Simulation summary

At the PBEsol level, InBaAs in I41md shows a ΔEf of -0.66 eV/atom. According to PBE, RhRu5NbTa in Pmm2 has a density ρ of 12.42 g/cc, a mean nearest-neighbor separation of 2.743 angstrom, a lattice parameter a of 3.891 angstrom, a b lattice parameter of 3.908 angstrom, a c-axis length of 7.758 angstrom and an average of the 12 shortest interatomic distances from the Rh site of 2.755 angstrom. According to MACE-MPA-0 (machine-learned potential), GaCa3N3 in P4/mmm (remark: without LO-TO splitting) has a highest Γ-point phonon frequency of 766 cm-1. According to PBE, CsCl-type CuTi has a mean atomic volume of 14.7 Å³ per atom. Measurements on CuTi (P4/mmm) find a volume of 14.08 Å³/atom (diffraction). According to PBEsol, WHf2SiO8 in Pm (at 3 GPa) has an electronic density of states near the Fermi level (within about 0.4 eV) of 0.232 states/eV per atom. According to mBJ, TiZrPb2O6 in P4/mmm (remark: doubtful) has an electron effective mass of 0.92 m0. According to PBE, antiperovskite AlLa3N in Pm-3m (at 1 GPa) has a softest optical mode frequency at q = 0 (negative if unstable) of 76.19 cm-1. According to PET-MAD-S 1.6 (machine-learned potential), ZnCuS2 in P3m1 has a ΔEf of -0.60 eV/atom. According to PET-MAD-S 1.6 (machine-learned potential), Sr2Y2CP2 in P-6m2 has a softest optical mode frequency at q = 0 (negative if unstable) of 59.52 cm-1. At the PBE level, YSc2N3 in Immm shows a VRH shear modulus G of 136.0 GPa and a Young's modulus (Voigt–Reuss–Hill average) of 326.4 GPa. According to PBE, Pb2CGe in P63mc (+2.4% uniaxial strain along [1-100]) has a calculated electronic band gap of 0.00 eV. At the r²SCAN+rVV10 level, ZrGeSi2O8 in P3m1 shows an electron effective mass of 0.70 m0. At the PBE level, Al3NPAs in P3m1 shows a mean atomic volume of 18.0 Å³ per atom. According to PBE+D3(BJ), WMo3S8 in Imm2 (-0.75% biaxial strain in the (010) plane) has a lattice parameter a of 3.126 angstrom, a b lattice parameter of 24.23 angstrom, a c-axis length of 5.415 angstrom, a density ρ of 5.897 g/cc, a mean nearest-neighbor separation of 2.395 angstrom and a shortest W–X distance (X in the first shell) of 2.395 angstrom. At the PBEsol level, a sheet of Ga2SeTe2 (on the lattice of Sc2SeTe2) shows a WF of 4.71 eV. According to r2SCAN, Mo2AlCuS8 in P2 has an average of the 3 shortest interatomic distances from the S site of 2.387 angstrom. At the SevenNet-0 (machine-learned potential) level, pyrite-type FeTe2 (remark: doubtful: it includes the strain energy of another functional's geometry) shows a ΔEf of -0.19 eV/atom. Experiment gives FeTe2 (Pnnm) a formation enthalpy of -17.2 kcal/mol (298 K). According to r2SCAN, WCoCuAl in P4mm (+1% uniaxial strain along [100]) has an electronic density of states near the Fermi level (within about 0.2 eV) of 0.500 states/eV per atom, an avg. Fermi velocity vF of 4.011 10⁵ m/s, a total energy per atom referenced to zero strain of 0.829 meV atom⁻¹ and a uniaxial stress σ (positive in tension) of 2.114 GPa. At the RPBE level, a sheet of Bi2Ga4Se6Te3 shows a WF of 5.35 eV. According to MACE-MPA-0 (machine-learned potential), Ni5PtFeMn in Pmmm has a mean atomic volume of 12.0 Å³ per atom. At the PET-OMAD-S (machine-learned potential) level, Nb3AsP2 in Cm (Cm order with 50% unlike pairs) shows a mean atomic volume of 16.1 Å³ per atom. At the PBE level, W3KO9 in P6mm (+2.4% uniaxial strain along [0001]) shows a calculated electronic band gap of 0.00 eV. According to PBE, NbCrCSi in R3m (+2% biaxial strain in the (0001) plane) has a calculated electronic band gap of 0.00 eV. At the PBE level, AlZrHfN3 in P3m1 shows a mean atomic volume of 10.9 Å³ per atom.